DFT results

Compound; Space group; System; Theory; Remark; Result; experiment
trigonal Cu2GaRhO4; P-3m1, No. 164; temperature: 300; Boltzmann equation in the hybrid HSE06; -; "Tr(κph)/3 at 300 K at the HSE06 level 39.3 W/m-K; lattice thermal conductivity along the least conductive direction at 300 K (BTE, HSE06) 35.27 W/m-K; κph anisotropy ratio (max/min, 300 K, HSE06-BTE) 1.34; mean ratio of phonon linewidth to phonon frequency at 300 K from the Boltzmann equation with HSE06 force constants 1.16 %; relative coherence contribution to the lattice thermal conductivity at 300 K (BTE, HSE06) 0.48 %"; -
Pt2TiO6; P42/mnm; temperature: 300; Boltzmann equation in the hybrid HSE06; -; "Tr(κph)/3 at 300 K at the HSE06 level 33.8 W/m-K; lattice thermal conductivity along the least conductive direction at 300 K (BTE, HSE06) 30.49 W/m-K; κph anisotropy ratio (max/min, 300 K, HSE06-BTE) 1.33; mean ratio of phonon linewidth to phonon frequency at 300 K from the Boltzmann equation with HSE06 force constants 0.73 %; relative coherence contribution to the lattice thermal conductivity at 300 K (BTE, HSE06) 1.09 %"; -
WTe3O12; R-3; temperature: 300; Boltzmann equation in the hybrid HSE06; -; "Tr(κph)/3 at 300 K at the HSE06 level 28.8 W/m-K; lattice thermal conductivity along the least conductive direction at 300 K (BTE, HSE06) 24.74 W/m-K; κph anisotropy ratio (max/min, 300 K, HSE06-BTE) 1.50; mean ratio of phonon linewidth to phonon frequency at 300 K from the Boltzmann equation with HSE06 force constants 1.00 %; relative coherence contribution to the lattice thermal conductivity at 300 K (BTE, HSE06) 2.00 %"; -
cubic La2O3; Ia-3; temperature: 300; Boltzmann equation in the hybrid HSE06; -; "Tr(κph)/3 at 300 K at the HSE06 level 6.4 W/m-K; lattice thermal conductivity along the least conductive direction at 300 K (BTE, HSE06) 6.43 W/m-K; κph anisotropy ratio (max/min, 300 K, HSE06-BTE) 1.00; mean ratio of phonon linewidth to phonon frequency at 300 K from the Boltzmann equation with HSE06 force constants 2.43 %; relative coherence contribution to the lattice thermal conductivity at 300 K (BTE, HSE06) 13.28 %"; -
monoclinic CoFeAu2O4; P2/m, No. 10; temperature: 300; Boltzmann equation in the hybrid HSE06; without scattering by spins; "Tr(κph)/3 at 300 K at the HSE06 level 24.5 W/m-K; lattice thermal conductivity along the least conductive direction at 300 K (BTE, HSE06) 18.48 W/m-K; κph anisotropy ratio (max/min, 300 K, HSE06-BTE) 1.61"; -
trigonal GaAlF6; P312, No. 149; temperature: 300; Boltzmann equation in the hybrid HSE06; -; "Tr(κph)/3 at 300 K at the HSE06 level 14.3 W/m-K; lattice thermal conductivity along the least conductive direction at 300 K (BTE, HSE06) 12.16 W/m-K; κph anisotropy ratio (max/min, 300 K, HSE06-BTE) 1.52; mean ratio of phonon linewidth to phonon frequency at 300 K from the Boltzmann equation with HSE06 force constants 1.28 %; relative coherence contribution to the lattice thermal conductivity at 300 K (BTE, HSE06) 2.10 %"; -
tetragonal K2ZnV2O7; P-42_1m, No. 113; temperature: 300; Boltzmann equation in the hybrid HSE06; -; "Tr(κph)/3 at 300 K at the HSE06 level 0.93 W/m-K; lattice thermal conductivity along the least conductive direction at 300 K (BTE, HSE06) 0.57 W/m-K; κph anisotropy ratio (max/min, 300 K, HSE06-BTE) 1.96; mean ratio of phonon linewidth to phonon frequency at 300 K from the Boltzmann equation with HSE06 force constants 5.99 %; relative coherence contribution to the lattice thermal conductivity at 300 K (BTE, HSE06) 39.85 %"; -
cubic CsSrAsO3; P2_13, No. 198; temperature: 300; Boltzmann equation in the hybrid HSE06; -; "Tr(κph)/3 at 300 K at the HSE06 level 0.63 W/m-K; lattice thermal conductivity along the least conductive direction at 300 K (BTE, HSE06) 0.63 W/m-K; κph anisotropy ratio (max/min, 300 K, HSE06-BTE) 1.00; mean ratio of phonon linewidth to phonon frequency at 300 K from the Boltzmann equation with HSE06 force constants 4.86 %; relative coherence contribution to the lattice thermal conductivity at 300 K (BTE, HSE06) 27.76 %"; -
famatinite-type InGa3N4; -; temperature: 300; Boltzmann equation in the hybrid HSE06; -; "Tr(κph)/3 at 300 K at the HSE06 level 87.0 W/m-K; lattice thermal conductivity along the least conductive direction at 300 K (BTE, HSE06) 85.67 W/m-K; κph anisotropy ratio (max/min, 300 K, HSE06-BTE) 1.03; mean ratio of phonon linewidth to phonon frequency at 300 K from the Boltzmann equation with HSE06 force constants 0.20 %; relative coherence contribution to the lattice thermal conductivity at 300 K (BTE, HSE06) 0.00 %"; In0.25Ga0.75N (alloy, P63mc): thermal conductivity 2.8 W/(m K) (film, 608 nm, 295 K, time-domain thermoreflectance)
orthorhombic NiO(OH); Pnma, No. 62; temperature: 300; Boltzmann equation in the hybrid HSE06; "without scattering by spins; metallic, and in good metals electrons carry most of the heat; the lattice part leaves out scattering by electrons, so may be too high"; "Tr(κph)/3 at 300 K at the HSE06 level 34.8 W/m-K; lattice thermal conductivity along the least conductive direction at 300 K (BTE, HSE06) 10.38 W/m-K; κph anisotropy ratio (max/min, 300 K, HSE06-BTE) 7.38"; -
CuAu-ordered GaAlN2; -; temperature: 300; Boltzmann equation in the hybrid HSE06; -; "Tr(κph)/3 at 300 K at the HSE06 level 148.8 W/m-K; lattice thermal conductivity along the least conductive direction at 300 K (BTE, HSE06) 122.83 W/m-K; κph anisotropy ratio (max/min, 300 K, HSE06-BTE) 1.32; mean ratio of phonon linewidth to phonon frequency at 300 K from the Boltzmann equation with HSE06 force constants 0.33 %; relative coherence contribution to the lattice thermal conductivity at 300 K (BTE, HSE06) 0.04 %"; -
orthorhombic LaWB4; Pbam, No. 55; temperature: 300; Boltzmann equation in the hybrid HSE06; -; "Tr(κph)/3 at 300 K at the HSE06 level 36.5 W/m-K; lattice thermal conductivity along the least conductive direction at 300 K (BTE, HSE06) 25.25 W/m-K; κph anisotropy ratio (max/min, 300 K, HSE06-BTE) 2.15; mean ratio of phonon linewidth to phonon frequency at 300 K from the Boltzmann equation with HSE06 force constants 0.41 %; relative coherence contribution to the lattice thermal conductivity at 300 K (BTE, HSE06) 0.51 %"; -
HT-LiCoO2; -; temperature: 300; Boltzmann equation in the hybrid HSE06; -; "Tr(κph)/3 at 300 K at the HSE06 level 25.0 W/m-K; lattice thermal conductivity along the least conductive direction at 300 K (BTE, HSE06) 7.57 W/m-K; κph anisotropy ratio (max/min, 300 K, HSE06-BTE) 4.44; mean ratio of phonon linewidth to phonon frequency at 300 K from the Boltzmann equation with HSE06 force constants 1.74 %; relative coherence contribution to the lattice thermal conductivity at 300 K (BTE, HSE06) 0.93 %"; thermal conductivity 4 W/(m K) (polycrystal, 280 K, steady-state)
4H-GaP; P63mc; temperature: 300; Boltzmann equation in the hybrid HSE06; -; "Tr(κph)/3 at 300 K at the HSE06 level 97.0 W/m-K; lattice thermal conductivity along the least conductive direction at 300 K (BTE, HSE06) 85.31 W/m-K; κph anisotropy ratio (max/min, 300 K, HSE06-BTE) 1.21; mean ratio of phonon linewidth to phonon frequency at 300 K from the Boltzmann equation with HSE06 force constants 0.50 %; relative coherence contribution to the lattice thermal conductivity at 300 K (BTE, HSE06) 0.00 %"; GaP (F-43m): thermal conductivity 100 W/(m K) (300 K)
orthorhombic CsTlCu2O2; Imm2, No. 44; temperature: 300; Boltzmann equation in the hybrid HSE06; -; "Tr(κph)/3 at 300 K at the HSE06 level 0.49 W/m-K; lattice thermal conductivity along the least conductive direction at 300 K (BTE, HSE06) 0.44 W/m-K; κph anisotropy ratio (max/min, 300 K, HSE06-BTE) 1.25; mean ratio of phonon linewidth to phonon frequency at 300 K from the Boltzmann equation with HSE06 force constants 7.22 %; relative coherence contribution to the lattice thermal conductivity at 300 K (BTE, HSE06) 35.89 %"; -
BeAl2S4; Fd-3m; temperature: 300; Boltzmann equation in the hybrid HSE06; -; "Tr(κph)/3 at 300 K at the HSE06 level 15.3 W/m-K; lattice thermal conductivity along the least conductive direction at 300 K (BTE, HSE06) 15.33 W/m-K; κph anisotropy ratio (max/min, 300 K, HSE06-BTE) 1.00; mean ratio of phonon linewidth to phonon frequency at 300 K from the Boltzmann equation with HSE06 force constants 0.88 %; relative coherence contribution to the lattice thermal conductivity at 300 K (BTE, HSE06) 3.24 %"; -